Calculated properties

Na2HgO2 (space group I4/mmm, #139) (+2.4% biaxial strain parallel to (001)) was studied in GGA-PBE, where its calculated band gap equals 1.7 eV.
Within HSE06@PBE, InGaAl2S6 (space group P-3m1, #164) is found to have a calculated band gap of 1.7 eV.
GeSi2O6 (space group C222, #21) (+0.8% biaxial strain parallel to (010)) was studied in GGA-PBEsol, where its calculated band gap equals 4.4 eV.
Mo4Se5Te3 (space group P3m1, #156) was studied in LDA, where its calculated band gap equals 0.3 eV.
LiBGeO4 (space group I-4, #82) (shear strain of +1.5% between the [110] and [001] directions) was studied in HSE06@PBE, where its calculated band gap equals 6.4 eV.
TlCu3HfSe4 (space group P-43m, #215) was studied in HSE, where its calculated band gap equals 2.6 eV.
Within HSEsol, In3GaAs2Sb2 (space group Cm, #8) (+1.2% biaxial strain parallel to (010)) is found to have a calculated band gap of 0.0 eV.
Within GGA-PBEsol, Hf3Zr2N5 (space group C2/m, #12) is found to have a calculated band gap of 0.0 eV.
W4Se5Te3 (space group Cm) (+0.8% biaxial strain in the (100) plane) was studied in GGA-PBEsol, where its calculated band gap equals 0.7 eV.
SnSiS4 (space group P2, #3) was studied in PBE0, where its calculated band gap equals 3.4 eV.
Within HSE06@PBE, Si5GeN8 (space group Cc, #9) (-1% biaxial strain parallel to (001)) is found to have a calculated band gap of 6.0 eV.
rutile TiO2 (space group P42/mnm) was studied in r2SCAN+rVV10, where its calculated band gap equals 2.2 eV. When it is measured, the band gap is 3.0 eV (rutile, direct).
Within r²SCAN, Ag5HgSbO6 (space group P-31c, #163) is found to have a calculated band gap of 0.0 eV.
Within LDA, WVS3Se (space group P3m1, #156) (in the unit cell of WMoS3Se) is found to have a calculated band gap of 0.0 eV.
Al2PSb (space group P-4m2) (+1.2% shear strain between [110] and [001]) was studied in GGA-PBEsol, where its calculated band gap equals 0.5 eV.
GaN ((0001) in-plane biaxial strain of +4.5%, no out-of-plane cell relaxation) was studied in GW (G₀W₀@PBE), where its calculated band gap equals 1.7 eV. In the lab, unstrained GaN (P63mc) shows a band gap of 3.39 eV (bulk).
KCo2Mg9 (space group P6/mmm, #191) (in the unit cell of KCo2In9) was studied in LDA, where its calculated band gap equals 0.0 eV.
Within LDA, Cd2ZnSSe2 (space group I-4m2, #119) is found to have a calculated band gap of 0.5 eV.
Within HSE, a two-dimensional structure of TiBr2 (uniaxial strain of +1.2% parallel to the shortest primitive vector) is found to have a calculated band gap of 0.7 eV.
CoWP (space group Pnma, #62) (shear strain of +4.5% between the [100] and [010] directions) was studied in r2SCAN+rVV10, where its calculated band gap equals 0.0 eV.
Within LDA, Ti2CCl2 (space group P-3m1) is found to have a calculated band gap of 0.0 eV.
Within GGA-PBEsol, MnFe2PdNi2 (space group Cm, #8) (+1.2% biaxial strain parallel to (001)) is found to have a calculated band gap of 0.0 eV.
Within BLYP, Sr2SnZrO6 (space group Pmm2, #25) is found to have a calculated band gap of 2.8 eV.
Within HSE06@PBE, InGaO3 (space group R-3, #148) (+1% biaxial strain parallel to (0001)) is found to have a calculated band gap of 3.1 eV. When unstrained InGaO3 (β-Ga2O3 type, C2/m) is measured, the band gap is 3.3 eV (approximate).
Within HSE06@PBE, InAlP2 (space group P-4m2, #115) (in the unit cell of GaAlP2) is found to have a calculated band gap of 2.1 eV. Experimentally, Al0.5In0.5P (alloy, F-43m) has a smallest direct gap of 2.69 eV (film, 5 K).
SrSnO3 (space group R-3) (-3% uniaxial strain along [0001], other dimensions held) was studied in PBE+D3, where its calculated band gap equals 2.6 eV. In experiments on unstrained SrSnO3 (Pnma), the optical gap is 4.1 eV (roughly, an indirect gap, at an unstated temperature).
Pb2HfTiO6 (space group P4/mmm, #123) was studied in HSE, where its calculated band gap equals 2.8 eV.
Within r²SCAN, Ga2AlP2Sb (space group P3m1, #156) is found to have a calculated band gap of 0.2 eV.
Within HSE, TiSiC2 (space group P3m1, #156) is found to have a calculated band gap of 1.9 eV.
Within GGA-PBE, a two-dimensional structure of InOCl (biaxial strain ε_∥ = -1.2%) is found to have a calculated band gap of 2.6 eV.
orthorhombic Ba2SiO4 (at 8 GPa) was studied in GLLB-SC, where its calculated band gap equals 8.7 eV.
Within GGA-PBEsol, LiInCl4 (space group R-3m) (at 4 GPa) is found to have a calculated band gap of 2.2 eV.